{"formula": "BaNiBiO6", "sg": "P312", "case": "using the BaPtBiO6 cell parameters", "xc": "HSE06", "computed band gap [eV]": 0.00}
{"formula": "α-PbO", "sg": "P4/nmm", "case": "+0.8% uniaxial strain along [100]", "xc": "CAM-B3LYP", "computed band gap [eV]": 4.50, "experimental value": "unstrained PbO (α-PbO litharge, tetragonal, P4/nmm): band gap 1.92 eV"}
{"formula": "B3N2As", "sg": "I-4m2", "case": "under uniaxial strain of -3.6% in the [001] direction, other dimensions fixed", "xc": "DSH", "computed band gap [eV]": 1.77}
{"formula": "Cs2PbSeSO8", "sg": "R3m", "xc": "HISS", "computed band gap [eV]": 6.18}
{"formula": "Ba2AgAuO4", "sg": "C2/m", "xc": "HSE06", "computed band gap [eV]": 2.57}
{"formula": "PbNbP2O8", "sg": "C2/m", "case": "using the BaNbP2O8 cell parameters", "xc": "PBEsol", "remark": "doubtful: a missing or small moment may come from starting with too little spin, or none", "computed band gap [eV]": 0.00}
{"formula": "Al5N2As3", "sg": "R3m", "xc": "LAK", "computed band gap [eV]": 0.00}
{"formula": "delafossite silver aluminate", "sg": "R-3m", "case": "(10-10) biaxial strain, ε∥ = +1.5%, ε⊥ = 0", "xc": "HSE06", "computed band gap [eV]": 2.65, "experimental value": "unstrained AgAlO2 (3-layer polytype, R-3m): band gap 3.2 eV (powder, diffuse reflectance)"}
{"formula": "ordered RuGa0.5Al0.5", "sg": "P4/mmm", "xc": "revTPSS", "computed band gap [eV]": 0.00}
{"formula": "InGa2P3", "sg": "Cmc2_1", "case": "under biaxial strain of +2.4% in the (100) plane", "xc": "MS1", "computed band gap [eV]": 1.26}
{"formula": "Li2HgBr4", "sg": "I-42m", "case": "at 0.5 gigapascals", "xc": "M06", "computed band gap [eV]": 4.25}
{"formula": "RbK4AuAs2", "sg": "R-3m", "case": "using the RbK4AuSb2 cell parameters", "xc": "PBEsol", "computed band gap [eV]": 0.26}
{"formula": "Hf2WAl3", "sg": "R-3m", "case": "+1.5% uniaxial strain along [0001]", "xc": "HSE06", "computed band gap [eV]": 0.00}
{"formula": "selenium trioxide (SeO3)", "sg": "Pnna", "xc": "TPSSh", "computed band gap [eV]": 2.20}
{"formula": "Pt3Ag2Cu", "sg": "P-3m1", "xc": "r²SCAN", "computed band gap [eV]": 0.00}
{"formula": "SrYCd4", "sg": "I-4m2", "case": "using the SrYGa4 cell parameters", "xc": "LDA", "computed band gap [eV]": 0.00}